Calculations on orthorhombic In2PBr in Pmn2_1 (+1.5% uniaxial strain along [100]) with PBE+D3 (remark: doubtful: the k-points may have missed a band edge, or a crossing of bands) yield a computed band gap of 0.33 eV.
With PBEsol+SOC, we obtain for SnGeSe2 in R-3m (+1% biaxial strain in the (0001) plane) (remark: doubtful: so small a gap may close between the k-points) a computed band gap of 0.04 eV.
Measurements on Ni (Fm-3m) find a band gap of 0 eV (a metal, no gap). With RPBE, we obtain for fcc Ni (spins ferromagnetic) a computed band gap of 0.00 eV.
Calculations on trigonal ReNb3S4Se4 in P3m1 with DFT-r2SCAN yield a computed band gap of 0.00 eV.
In the lab, W5Si3 (I4/mcm) shows a band gap of 0 eV (a metal, no gap). Calculations on W5Si3 in I4/mcm with MS2 yield a computed band gap of 0.00 eV.
With WC, we obtain for hexagonal Mg2Lu in P6_3/mmc a computed band gap of 0.00 eV.
With DFT (LDA), we obtain for Fe2P-type Pt2Ge (+1.5% uniaxial strain along [1-100]) a computed band gap of 0.00 eV.
With B3LYP, we obtain for orthorhombic ordered Cd0.75Zn0.25Te0.5Se0.5 in Cmm2 (-0.75% uniaxial strain along [010]) a computed band gap of 1.92 eV.
Calculations on Sr3Ca3Au2ZnHg in Amm2 (-1.2% biaxial strain in the (001) plane) with DFT-PBEsol yield a computed band gap of 0.00 eV.
Calculations on Hg5S3SeTe in Imm2 with DFT (LDA) yield a computed band gap of 0.00 eV.
Calculations on tetragonal EuZn2Ge2 in P4/nmm with DFT-PBE yield a computed band gap of 0.00 eV.
With r2SCAN+rVV10, we obtain for cubic La3AlC in Pm-3m (+1.2% shear strain between [110] and [001]) a computed band gap of 0.00 eV.
With rVV10, we obtain for Pb2SnGeF8 in P4mm a computed band gap of 3.42 eV.
Calculations on orthorhombic TaW3Si8 in Immm with BLYP yield a computed band gap of 0.00 eV.
With GW (G0W0 from PBE), we obtain for monoclinic ordered K0.5Li0.5HO in Pm a computed band gap of 5.80 eV.
With DFT-PBE, we obtain for orthorhombic ordered Sn0.5Si0.25Ge0.25O2 in Immm a computed band gap of 1.50 eV.
With DFT-PBE, we obtain for tetragonal CsInTi2O6 in P4/mmm a computed band gap of 1.05 eV.
Calculations on hexagonal AlBN2 in P-62m with rev-vdW-DF2 yield a computed band gap of 2.55 eV.
Measurements on SbI3 (R-3) find a band gap of 2.1 eV (single crystal, 295 K, optical absorption). With GLLB-SC, we obtain for rhombohedral SbI3 in R-3 a computed band gap of 3.19 eV.
With DFT-PBEsol, we obtain for tetragonal LiBe2SiGe in P4/nmm (-1.5% biaxial strain in the (001) plane, other dimensions held) a computed band gap of 0.00 eV.
In the lab, Al2O3 (α, R-3c) shows a band gap of 8.7 eV (single crystal). Calculations on rhombohedral Al2O3 in R3m with DFT-PBEsol yield a computed band gap of 4.05 eV.
Calculations on rhombohedral ordered Sc0.5Ga0.5N in R-3m with PBE+D2 yield a computed band gap of 1.47 eV.
Calculations on rhombohedral NaYSe2 in R-3m with PBE0@PBE yield a computed band gap of 3.57 eV.
Calculations on orthorhombic ordered Cd0.25Zn0.75S0.5Se0.5 in Cmm2 (+1.6% biaxial strain in the (100) plane) with LAK yield a computed band gap of 1.91 eV.
With HSE06@PBE, we obtain for monoclinic Y2GeSiO7 in C2/m (-3% uniaxial strain along [100], other dimensions held) a computed band gap of 6.38 eV.
Calculations on orthorhombic W2MoO9 in Cmmm (-0.75% uniaxial strain along [010]) with HSE06@PBE yield a computed band gap of 1.87 eV.
In the lab, HfSiO4 (amorphous) shows a band gap of 6.0 eV. Calculations on HfSiO4 in P-3m1 with HSE06@PBE yield a computed band gap of 5.46 eV.
With AM05, we obtain for TiRuO4 in P-421m (+1% uniaxial strain along [001], other dimensions held) a computed band gap of 0.00 eV.
With DFT-r2SCAN, we obtain for tetragonal LiBSiO4 in I-4 (on the lattice of LiBGeO4) a computed band gap of 6.82 eV.
With PBEsol+D3(BJ), we obtain for trigonal CaCd2As2 in P-3m1 a computed band gap of 0.41 eV.
Calculations on monoclinic Sc2Cd3SnO8 in Cm (+2% uniaxial strain along [001]) with revTPSS yield a computed band gap of 1.14 eV.
Experiment gives HfSe2 (P-3m1) a band gap of 1.1 eV. Calculations on 1T-HfSe2 in P-3m1 with DFT-PBE yield a computed band gap of 0.26 eV.